{"formula": "NiBr2", "sg": "R-3m", "xc": "vdW-DF-C09", "remark": "without LO-TO splitting", "highest phonon wavenumber at q = 0 (without LO–TO splitting) [cm^-1]": 210}
{"formula": "Ag4AuNiSn2", "sg": "P-4m2, no. 115", "xc": "PBE", "remark": "doubtful", "density of states at the Fermi level [states/eV per atom]": 0.359}
{"formula": "C11b TaNi2", "xc": "r2SCAN", "remark": "doubtful: it includes the strain energy of another functional's geometry", "formation energy per atom [eV per atom]": -0.3}
{"formula": "YBi2", "sg": "Cmce, no. 64", "xc": "PET-MAD-S 1.6 (machine-learned potential)", "V/N [A^3/atom]": 30}
{"formula": "Ca2NiWO6", "sg": "I4/m, no. 87", "xc": "MACE-MPA-0 (machine-learned potential)", "remark": "without LO-TO splitting", "highest phonon wavenumber at q = 0 (without LO–TO splitting) [cm^-1]": 832}
{"formula": "Mo3TaCo12", "sg": "R-3m", "xc": "SevenNet-0 (machine-learned potential)", "minimum optical phonon frequency ω_min at the Γ point (imaginary modes negative) [cm^-1]": 64.40}
{"formula": "ordered Mg0.25Zn0.75S", "sg": "P3m1, no. 156", "xc": "SevenNet-l3i5 (machine-learned potential)", "V/N [A^3/atom]": 21}
{"formula": "TiNbCo4", "sg": "R-3m, no. 166", "xc": "PBEsol", "formation energy per atom [eV per atom]": -0.3}
{"formula": "Na2Mn2AsSb", "sg": "P4mm, no. 99", "case": "(001)-plane biaxial strain: -2.25%, cell clamped out of plane", "xc": "PBEsol", "total magnetic moment per atom [Bohr magnetons per atom]": 0.0}
{"formula": "orthorhombic perovskite barium plumbate", "case": "uniaxially strained by +0.5% along [100]", "xc": "PET-OMAD-S (machine-learned potential)", "remark": "without LO-TO splitting", "highest phonon wavenumber at q = 0 (without LO–TO splitting) [cm^-1]": 573}
{"formula": "Ti4InAlC2", "sg": "P-6m2", "case": "-3% biaxial strain in the (0001) plane", "xc": "PET-OMAD-S (machine-learned potential)", "strain energy Es [meV/atom]": 25.61, "average in-plane normal stress (+ tensile, − compressive) [GPa]": -9.996}
{"formula": "ScGa2N3", "sg": "Cm, no. 8", "xc": "PET-MAD-S 1.6 (machine-learned potential)", "V/N [A^3/atom]": 12}
{"formula": "YInN2", "sg": "C2/m, no. 12", "case": "R-3m-ordered", "xc": "PBEsol", "crystallographic density Dx [g/cm³]": 7.192, "mean NN distance [Å]": 2.373}
{"formula": "Y2GeSiO7", "sg": "Cm, no. 8", "case": "(010)-plane biaxial strain: +1.5%, cell clamped out of plane", "xc": "HSE06@PBE", "calculated Eg (direct) [eV]": 6.015}
{"formula": "CsRbMg2F6", "sg": "P-6m2, no. 187", "xc": "PET-MAD-S 1.6+D3(BJ) (machine-learned potential)", "bulk modulus K [GPa]": 33}
{"formula": "CsMn2P2", "sg": "I4/mmm, no. 139", "case": "biaxial ε∥ = +1.6%, (001) plane", "xc": "r2SCAN", "total magnetic moment per atom [Bohr magnetons per atom]": 0.8}
{"formula": "Cu2ScGaO4", "sg": "P-3m1", "xc": "LDA+U", "electron effective mass [m0]": 0.44}
{"formula": "Cs3B2V3O12", "sg": "P-62m, no. 189", "xc": "r2SCAN", "total magnetic moment per atom [Bohr magnetons per atom]": 0.0}
{"formula": "NbNiSi", "sg": "F-43m", "case": "-2.25% biaxial strain in the (111) plane", "xc": "PBEsol", "near-Fermi-level density of states (DOS, window half-width ≈ 0.2 eV) [states/eV per atom]": 0.915, "average Fermi velocity [10⁵ m/s]": 3.117, "strain energy Es [meV/atom]": 14.25, "average in-plane normal stress (+ tensile, − compressive) [GPa]": -6.684}
{"formula": "ScGe2SbS5", "case": "atomically thin sheet, -2% in-plane biaxial strain", "xc": "HSE06", "calculated Eg (direct) [eV]": 1.177}
{"formula": "TiW", "sg": "Cmmm", "case": "+2.4% shear strain between [010] and [100]", "xc": "PBEsol", "minimum optical phonon frequency ω_min at the Γ point (imaginary modes negative) [cm^-1]": 153.1}
{"formula": "ZrCo6Ge6", "sg": "P6/mmm", "xc": "LDA", "formation energy per atom [eV per atom]": -0.5}
{"formula": "FeNiSi4", "sg": "R-3m, no. 166", "xc": "PBE", "V/N [A^3/atom]": 13}
{"formula": "rutile TiO2", "sg": "P42/mnm", "xc": "GW (G0W0@PBE)", "calculated band gap Eg [eV]": 3.1, "measured": "band gap = 3.05 eV (rutile)"}
{"formula": "Ga5AlAs6", "sg": "P3m1, no. 156", "case": "uniaxially strained by +1.6% along [1-100]", "xc": "HSE06@PBE", "calculated band gap Eg [eV]": 0.8}
{"formula": "AlB2-type calcium disilicide", "xc": "PBE", "formation energy per atom [eV per atom]": -0.2, "measured": "CaSi2 (6-layer polytype, R-3m): formation enthalpy = -113.4 kJ/mol (powder, 298 K, Knudsen effusion mass spectrometry and microbalance)"}
{"formula": "TiW3C2N2", "sg": "P3m1, no. 156", "case": "uniaxially strained by -0.8% along [1-100]", "xc": "PET-OMAD-S (machine-learned potential)", "V/N [A^3/atom]": 10}
{"formula": "Ga2AlP3", "sg": "I-4m2, no. 119", "case": "uniaxially strained by +0.5% along [100]", "xc": "MACE-MPA-0 (machine-learned potential)", "strain energy Es [meV/atom]": 0.184, "uniaxial stress σ (positive in tension) [GPa]": 0.567}
{"formula": "ordered SnS0.25Se0.75", "sg": "Pm, no. 6", "xc": "LDA", "V/N [A^3/atom]": 25}
{"formula": "AlBP2", "sg": "P-3m1", "xc": "PBE+D3(BJ)", "remark": "doubtful", "lattice constant c [Å]": 13.12}
{"formula": "ZrNiGe2", "sg": "Pmn21, no. 31", "case": "biaxial ε∥ = +1.5%, (001) plane", "xc": "PBE", "near-Fermi-level density of states (DOS, window half-width ≈ 0.2 eV) [states/eV per atom]": 0.429, "strain energy Es [meV/atom]": 4.149, "average in-plane normal stress (+ tensile, − compressive) [GPa]": 2.853}
{"formula": "WSiC2", "sg": "P3m1, no. 156", "xc": "PET-OMat-S (machine-learned potential)", "remark": "without LO-TO splitting", "highest phonon wavenumber at q = 0 (without LO–TO splitting) [cm^-1]": 834}